When beta-titanium is calculated with PET-MAD-S 1.6 (machine-learned potential), the volume is 17.3 Å³ per atom. In the lab, it shows a volume of 17.68 Å³/atom (298 K, diffraction).
When C11b niobium disilicide is calculated with LDA, the lowest optical phonon at the zone centre (negative if imaginary) is 267.3 cm⁻¹.
When B1 Ga1 N1 P1 (P-6m2, hexagonal) (-2.4% equibiaxial strain in (0001)) is calculated with RPBE+D3, the energy relative to the unstrained cell is 35.14 meV/atom and the mean in-plane stress, positive in tension is -15.82 GPa.
When NaCl-type calcium selenide is calculated with HSE06+D3(BJ), the computed band gap is 3.07 eV. As measured, it has a band gap of 3.85 eV (NaCl structure, 2 K, indirect, X-Gamma).